Computed values

* ZrTi4N5 (space group I4/m): r2SCAN meta-GGA (remark: without LO-TO splitting) highest phonon wavenumber at q = 0 (without LO–TO splitting) 624 cm^-1
* InGaS3 (space group R32, No. 155), aluminum incorporated on the gallium sublattice, 1 in every 6 substituted: GGA-PBE lattice parameter along the a axis 6.437 angstrom, lattice constant c 17.27 angstrom, average distance from the dopant site to its 6 nearest neighbors 2.461 angstrom, ΔV_atom/V_atom -0.542 %
* In4GaSb5 (space group Imm2, No. 44): SevenNet-0 (machine-learned potential) atomic volume 35.2 Å³ per atom
* Mg4I5Br3 (space group Cm, No. 8), nanosheet, 1L: rSCAN calculated minimum direct energy gap 4.305 eV
* Cs4BrCl3 (space group Im-3m, No. 229): PET-OMat-S (machine-learned potential) atomic volume 38.6 Å³ per atom
* RuO2 (space group P42/mnm, No. 136): GGA-PBEsol atomic volume 10.2 Å³ per atom; vs expt.: volume = 10.45 Å³/atom (diffraction)
* 1T-CrTe2 (space group P-3m1), sheet, 2 layers: RPBE magnetization M 0.83 μ_B/atom
* SiO2, (0001) surface slab, thickness ≈ 7 Å, Se substituted for the outermost O: HSE06@PBE electron affinity χ 3.66 eV
* WMoSe4 (space group P-6m2, No. 187), neutral selenium vacancy (next to 3 Mo), 24-atom supercell, referenced to the pure elements: GGA-PBE (remark: doubtful: it includes the strain energy of another functional's geometry) defect formation energy 2.59 eV
* Co5Ag2 (space group C2/m, No. 12): DFT-LDA magnetization M 1.16 μ_B/atom
* rock-salt TiN (space group Fm-3m), neutral Ti vacancy, 32-atom cell: r2SCAN meta-GGA average outward displacement of the defect's nearest neighbors 0.048 angstrom, greatest distance moved by any host atom 0.067 angstrom
* diamond cubic Si (space group Fd-3m), (001) surface, 5.5 Å film, hydrogen-capped: optB88-vdW VBM depth below vacuum 5.59 eV
* MgCdZn2O4 (space group Amm2), (010) surface, 12.0 Å film: PBE+D3(BJ) (remark: doubtful: it includes the strain energy of another functional's geometry) surface energy σ 2.61 J/m2
* SnSi7C6Ge2 (space group Pm, No. 6), neutral carbon vacancy (site 5 of 6), calculated in a cell of 32 atoms: DFT-LDA N(E) within ~0.4 eV of EF 0.113 states/eV per atom
* SiGe (space group Cm, No. 8), neutral germanium vacancy (site 5 of 6), 36-atom supercell, Si-rich conditions: PET-OMat-S (machine-learned potential) defect formation energy 3.14 eV
* HfSiC2 (space group P3m1, No. 156), phosphorus incorporated on the carbon sublattice (site 3 of 6), with 16.7% phosphorus: HSE06 hybrid DFT (remark: doubtful) calculated widest gap in the density of states around EF 1.021 eV, net spin magnetization integrated over the cell 0.040 Bohr magnetons, largest atomic spin magnetic moment 0.011 Bohr magnetons